Q: What does MACE-MPA-0 (machine-learned potential) give for zinc-blende BP?
A: The volume is 11.6 Å³/atom.
As measured, BP (F-43m) has a volume of 11.77 Å³/atom (diffraction).

Q: What does PET-OMat-S (machine-learned potential) give for Mo3Al5 (space group P4/mmm)?
A: The volume is 15.3 Å³/atom.

Q: What does PET-MAD-S 1.6 (machine-learned potential) give for LaIrSi3 (space group I4mm)?
A: The volume is 18.1 Å³/atom.
Experimentally, it has a volume of 18.04 Å³/atom (diffraction).

Q: What does PBEsol give for tetragonal ordered Ge0.25Si0.75 (space group P-4m2) (-1.6% biaxial strain in the (001) plane)?
A: The volume is 20.2 Å³/atom.